1. AuCuSn$_8$ [C222]: PBEsol (remark: doubtful: it includes the strain energy of another functional's geometry) E$_f$ -0.06 eV per atom
2. ScInN$_2$ [C2/m]: PBE (remark: doubtful: it includes the strain energy of another functional's geometry) E$_f$ -0.73 eV per atom
3. Au2SnBi [P-6m2]: MACE-MPA-0 (machine-learned potential) E$_f$ -0.12 eV per atom
4. potassium tantalum oxide (KTaO$_3$) [Pm$\bar{3}$m], initially R3c: r2SCAN E$_f$ -2.95 eV per atom [expt.: formation enthalpy -1408 kJ/mol (perovskite, powder, calorimetry)]
5. γ-SnF2 [P41212]: SevenNet-l3i5 (machine-learned potential) E$_f$ -2.32 eV per atom [expt.: SnF2 (C2/c): formation enthalpy -648.5 kJ/mol (298.15 K)]
6. BaSrRu2O6 [P4/mmm]: r2SCAN (remark: doubtful: it includes the strain energy of another functional's geometry) E$_f$ -2.04 eV per atom
7. SnS2 [P42/mnm]: PBE (remark: doubtful: it includes the strain energy of another functional's geometry) E$_f$ -0.21 eV per atom [expt.: SnS2 (P-3m1): formation enthalpy -167 kJ/mol (298 K)]
8. Ag$_2$MgPb [P6$_3$/mmc]: LAK E$_f$ 0.17 eV per atom